Calculated properties

We ran r2SCAN+U on Mn2O7P2 (P2_1/c) and found that its atomic volume is 11 Å³ per atom. When Mn2O7P2 (C2/m) is measured, the volume is 11.45 Å³/atom (diffraction).
When Ra2AmWO6 (radium americium tungsten oxide) (Fm-3m) is calculated with r2SCAN+U, the atomic volume is 16 Å³ per atom.
We ran r2SCAN+U+rVV10 on NaCdVCl6 (P-31c) and found that its atomic volume is 24 Å³ per atom.